Calculated properties

| Crystal | Symmetry | Case | Method | Result | experiment |
|---|---|---|---|---|---|
| CuScO2 | C2/m | - | r²SCAN | density 4.547 g/cm³; mean distance to the nearest neighbour 1.902 Å; mean distance from Sc to its 6 nearest neighbours 2.123 Å | - |
| Zn6S2TeSe3 | P1 | - | r²SCAN | density 5.052 g/cm³; mean distance to the nearest neighbour 2.392 Å; lattice constant a 6.905 Å; lattice constant b 6.913 Å; lattice constant c 6.917 Å; mean distance from Se to its 4 nearest neighbours 2.461 Å | - |
| CaSnSeO6 | P312 | - | r²SCAN | density 4.884 g/cm³; mean distance to the nearest neighbour 1.903 Å; lattice constant a 5.119 Å; lattice constant c 5.001 Å; mean distance from the Sn site to its 6 nearest neighbours 2.055 Å | - |
| Li6SbAs | P-3m1 | 2 + 2 superlattice | GGA-PBEsol | density 2.823 g/cm³; mean distance to the nearest neighbour 2.598 Å; lattice constant a 4.499 Å; lattice constant c 15.99 Å; mean distance from Sb to its 11 nearest neighbours 2.811 Å; mean distance from As to its 11 nearest neighbours 2.758 Å | - |
| SrMg3O4 | Cmmm | - | r²SCAN | density 4.114 g/cm³; mean distance to the nearest neighbour 2.181 Å; lattice constant a 6.386 Å; lattice constant b 8.990 Å; lattice constant c 3.158 Å; mean distance from the Sr site to its 6 nearest neighbours 2.383 Å | - |
| ordered ScTe0.5Se0.5 | P-6m2 | - | r²SCAN | density 5.335 g/cm³; mean distance to the nearest neighbour 2.816 Å; lattice constant a 3.948 Å; lattice constant c 6.837 Å; shortest distance from Sc to another atom 2.780 Å | - |
| Sr3SiO5 | I4/mcm | - | r²SCAN | density 4.830 g/cm³; mean distance to the nearest neighbour 2.038 Å; lattice constant a 6.867 Å; lattice constant c 10.81 Å; mean distance from Sr to its 8 nearest neighbours 2.698 Å | - |
| MoPt2Ag | P4/mmm | - | r²SCAN | density 15.73 g/cm³; mean distance to the nearest neighbour 2.740 Å; lattice constant a 2.798 Å; lattice constant c 8.006 Å; mean distance from the Ag site to its 12 nearest neighbours 2.874 Å | - |
| Ta3Mo2 | I4/mmm | - | r²SCAN | density 14.44 g/cm³; mean distance to the nearest neighbour 2.767 Å; lattice constant a 3.230 Å; lattice constant c 16.20 Å; mean distance from the Mo site to its 8 nearest neighbours 2.779 Å | - |
| KNaCdS2 | P2/c | - | r²SCAN | density 2.416 g/cm³; mean distance to the nearest neighbour 2.695 Å; lattice constant a 7.332 Å; lattice constant b 6.767 Å; lattice constant c 6.709 Å; β of the conventional cell 99.82 ° | - |
| Ru2CoCu | R-3m | - | r²SCAN | density 10.71 g/cm³; mean distance to the nearest neighbour 2.575 Å; lattice constant a 2.619 Å; lattice constant c 25.44 Å; mean distance from the Co site to its 12 nearest neighbours 2.590 Å | - |
| Sn2Ge2RuP4 | P1 | - | HSE | density 5.637 g/cm³; mean distance to the nearest neighbour 2.410 Å; lattice constant a 5.196 Å; lattice constant b 6.004 Å; lattice constant c 6.498 Å; mean distance from Ge to its 4 nearest neighbours 2.437 Å | - |
| CaPdAgZn | R3m | - | r²SCAN | density 6.420 g/cm³; mean distance to the nearest neighbour 2.707 Å; lattice constant a 4.441 Å; lattice constant c 14.52 Å; mean distance from the Ag site to its 10 nearest neighbours 2.897 Å | - |
| Zn4SnSb | P4/mmm | - | GGA-PBEsol | density 6.587 g/cm³; mean distance to the nearest neighbour 2.656 Å; lattice constant a 4.934 Å; lattice constant c 5.198 Å; mean distance from the Zn site to its 10 nearest neighbours 3.031 Å | - |
| ordered Cd0.4Zn0.6Te | I-4m2 | - | r²SCAN | density 5.650 g/cm³; mean distance to the nearest neighbour 2.695 Å; lattice constant a 4.433 Å; lattice constant c 31.68 Å; mean distance from the Cd site to its 4 nearest neighbours 2.817 Å | - |
| TiVRu2Si4 | P4/mmm | - | GGA-PBEsol | density 6.675 g/cm³; mean distance to the nearest neighbour 2.532 Å; lattice constant a 4.203 Å; lattice constant c 5.819 Å; mean distance from the Ru site to its 12 nearest neighbours 2.685 Å | - |
| LiZrPdGa | I-4m2 | - | r²SCAN | density 7.282 g/cm³; mean distance to the nearest neighbour 2.728 Å; mean distance from Pd to its 8 nearest neighbours 2.728 Å | - |
| CsZnAs | P-6m2 | - | HSE | density 4.864 g/cm³; mean distance to the nearest neighbour 2.927 Å; lattice constant a 4.276 Å; lattice constant c 5.891 Å; mean distance from the Cs site to its 12 nearest neighbours 3.843 Å | - |
| MgSc2GeO6 | R-3 | - | GGA-PBEsol | density 4.416 g/cm³; mean distance to the nearest neighbour 1.949 Å; lattice constant a 5.263 Å; lattice constant c 13.30 Å; mean distance from the Sc site to its 3 nearest neighbours 2.037 Å | - |
| RaCaPd2O6 | P3m1 | - | r²SCAN | density 6.345 g/cm³; mean distance to the nearest neighbour 2.104 Å; lattice constant a 5.707 Å; lattice constant c 5.334 Å; mean distance from the Ca site to its 3 nearest neighbours 2.320 Å | - |
| IrAgCu2 | Pmm2 | - | r²SCAN | density 12.85 g/cm³; mean distance to the nearest neighbour 2.610 Å; lattice constant a 2.633 Å; lattice constant b 4.544 Å; lattice constant c 4.614 Å; mean distance from the Ir site to its 12 nearest neighbours 2.700 Å | - |
| SrLaYF8 | C2 | - | r²SCAN | density 4.984 g/cm³; mean distance to the nearest neighbour 2.314 Å; lattice constant a 7.082 Å; lattice constant b 10.52 Å; lattice constant c 4.295 Å; β of the conventional cell 103.1 ° | - |
| CaRhSi3 | I4mm | - | r²SCAN | density 4.408 g/cm³; mean distance to the nearest neighbour 2.501 Å; lattice constant a 4.150 Å; lattice constant c 9.941 Å; mean distance from the Si site to its first shell of neighbours 2.445 Å | - |
| NbV2Si6 | C222 | - | r²SCAN | density 5.060 g/cm³; mean distance to the nearest neighbour 2.489 Å; lattice constant a 4.657 Å; lattice constant b 7.991 Å; lattice constant c 6.407 Å; mean distance from the Nb site to its 10 nearest neighbours 2.639 Å | - |
| ZnCd5Te6 | P31m | - | r²SCAN | density 5.660 g/cm³; mean distance to the nearest neighbour 2.760 Å; lattice constant a 7.926 Å; lattice constant c 7.512 Å; mean distance from Zn to its 4 nearest neighbours 2.664 Å; mean distance from Cd to its 4 nearest neighbours 2.838 Å | - |
| AgNi2Au2Sn | Imm2 | - | r²SCAN | density 12.36 g/cm³; mean distance to the nearest neighbour 2.616 Å; lattice constant a 5.116 Å; lattice constant b 5.583 Å; lattice constant c 6.944 Å; mean distance from Ni to its 6 nearest neighbours 2.565 Å | - |
| HfBe2 | P6/mmm | - | r²SCAN | density 8.327 g/cm³; mean distance to the nearest neighbour 2.352 Å; lattice constant a 3.775 Å; lattice constant c 3.176 Å; mean distance from the Be site to its 11 nearest neighbours 2.643 Å | density = 8.322 g/cm³ (X-ray density), a = 3.788, c = 3.168 Å (AlB2 type) |
| Mn2AlB2 MAB phase | Cmmm | - | r²SCAN | density 5.908 g/cm³; mean distance to the nearest neighbour 1.994 Å; lattice constant a 2.868 Å; lattice constant b 11.04 Å; lattice constant c 2.813 Å; mean distance from the Al site to its 2 nearest neighbours 2.267 Å | a = 2.919, b = 11.06, c = 2.901 Å (orthorhombic Fe2AlB2-type MAB phase, ceramic, XRD Rietveld refinement, on the paper's own axes) |
| Ga4AlN5 | R3m | - | r²SCAN | density 5.581 g/cm³; mean distance to the nearest neighbour 1.928 Å; lattice constant a 3.162 Å; lattice constant c 38.74 Å; mean distance from the Ga site to its 4 nearest neighbours 1.944 Å | - |
| NiNb2O6 | C2/m | - | GGA-PBEsol | density 5.309 g/cm³; mean distance to the nearest neighbour 1.866 Å; lattice constant a 9.755 Å; lattice constant b 3.700 Å; lattice constant c 6.507 Å; β of the conventional cell 114.9 ° | - |
| In5AlSb4As2 | P3m1 | - | r²SCAN | density 5.359 g/cm³; mean distance to the nearest neighbour 2.718 Å; lattice constant a 4.471 Å; lattice constant c 22.16 Å; mean distance from the Sb site to its 4 nearest neighbours 2.790 Å | - |
| SrC6 | R-3m | - | r²SCAN | density 3.317 g/cm³; mean distance to the nearest neighbour 1.642 Å; lattice constant a 4.318 Å; lattice constant c 14.86 Å; mean distance from the Sr site to its 12 nearest neighbours 2.864 Å | - |